Computed values

[WC] NbNiAl₂ [#119]: DOS within ~0.2 eV of E_F = 0.868 states/eV per atom, ⟨v_F⟩ = 2.861 10⁵ m/s
[DFT-PBEsol] CuAu-ordered InGaSb2 [P-4m2]: formation enthalpy = -0.08 eV atom⁻¹
[DFT (LDA)] monoclinic HfO₂ (remark: doubtful: it includes the strain energy of another functional's geometry): formation enthalpy = -3.90 eV atom⁻¹ [measured: formation enthalpy = -1113 kJ/mol (monoclinic, 298 K)]
[Stillinger-Weber (force field)] ordered ZnSe₀.₅Te₀.₅ [#156]: G_Hill = 32.72 GPa, Hill Young's modulus E_H = 86.15 GPa, elastic stiffness coefficient c11 = 132.3 GPa, elastic stiffness coefficient c12 = 63.28 GPa, elastic stiffness coefficient c13 = 49.14 GPa, elastic stiffness coefficient c33 = 118.8 GPa
[DFT-r2SCAN] WReS₄ [#187]: DOS within ~0.2 eV of E_F = 0.382 states/eV per atom, spin polarization P close to the Fermi level = 69.52 %, maximum spin magnetic moment on a single atom = 0.780 μB
[PBE+D3(BJ)] 1T-TaSe₂, -2.25% equibiaxial strain in (0001), other strain components zero: mean NN distance = 2.581 Å, minimum first-shell coordination distance d_min of Se = 2.581 Å, d_max from Se to its first coordination shell = 2.581 Å
[LAK] ordered Ga₀.₂₅Al₀.₇₅P₀.₂₅Sb₀.₇₅ [#8]: atomic volume = 28.0 Å^3/atom
[DFT-PBE] ZnMnNiO₄ [#74]: atomic volume = 10.3 Å^3/atom
[optB88-vdW] Si₂CO₆ [#5]: computed minimum direct band gap = 6.301 eV
[GFN1-xTB (tight binding)] wurtzite InP [#186] (remark: without LO-TO splitting): highest phonon wavenumber at q = 0 (without LO–TO splitting) = 336 cm⁻¹ [measured: InP (zinc blende (B3), F-43m): highest zone-centre phonon = 306.9 cm⁻¹ (confocal micro-Raman)]
[SCAN] MoW₂NbC₄ [#25]: atomic volume = 10.6 Å^3/atom
[DFT-PBEsol] GeSb₂S₄ [#119]: formation enthalpy = -0.21 eV atom⁻¹
[PET-OMat-S (machine-learned potential)] ScInAlN₃ [#156], ε_biax = +1% in the (0001) plane: strain energy per atom = 2.944 meV atom⁻¹, avg. in-plane stress (+ = tension) = 4.327 GPa
[GW (G0W0 from PBE)] h-BN, ε_biax = -2.4% in the (0001) plane: computed minimum direct band gap = 5.448 eV [measured: BN (hexagonal (layered), P63/mmc): smallest direct gap = 6.42 eV (film, 300 K, photocurrent excitation spectroscopy)]
[DFT-PBE] SiC [#156]: DOS within ~0.4 eV of E_F = 0.085 states/eV per atom
[DFT-PBEsol] CdRh₂O₄ [#227] (remark: doubtful): static k value = 13.1
[DFT (LDA)] ordered Ta₀.₂₅Nb₀.₇₅Co₂ [#160] (remark: doubtful: it includes the strain energy of another functional's geometry): formation enthalpy = -0.25 eV atom⁻¹
[DFT-r2SCAN] Na₃Sb [#25], +0.8% uniaxial strain parallel to [010]: unit-cell parameter a = 3.446 Å, b-axis lattice constant = 5.455 Å, c lattice constant = 6.049 Å, mass per unit volume = 2.785 g/cm³, mean NN distance = 3.263 Å, minimum first-shell coordination distance d_min of Na = 3.222 Å [measured: unstrained Na3Sb (P63/mmc): density = 2.69 g/cm³ (X-ray density)]
[DFT-r2SCAN] LaPbAlTiO₆ [#216]: unit-cell parameter a = 7.723 Å, mass per unit volume = 7.455 g/cm³, mean NN distance = 2.075 Å
[DFT-r2SCAN] ordered Mg₀.₂₅Cd₀.₅Zn₀.₂₅S [#156], -1% uniaxial strain parallel to [11̄00]: CBM effective mass = 0.20 m₀
[DFT-PBEsol] Pb₃ZnS₄ [#166]: unit-cell parameter a = 4.001 Å, c lattice constant = 39.76 Å, mass per unit volume = 7.367 g/cm³, mean NN distance = 2.807 Å, minimum first-shell coordination distance d_min of Pb = 2.911 Å, d_max from Pb to its first coordination shell = 2.938 Å
[PET-OMat-S (machine-learned potential)] Y₂In₃BN₆ [#8]: lowest zone-center optical phonon frequency (negative if imaginary) = -436.7 cm⁻¹
[DFT-PBE] TaNb₂N₃ [#8], +3% equibiaxial strain in (001), other strain components zero: strain energy per atom = 43.16 meV atom⁻¹, avg. in-plane stress (+ = tension) = 19.87 GPa
[MACE-MPA-0 (machine-learned potential)] rhombohedral BaTiO₃, -2% uniaxial strain parallel to [0001]: atomic volume = 13.3 Å^3/atom [measured: unstrained BaTiO3 (R3m): volume = 12.83 Å³/atom (diffraction)]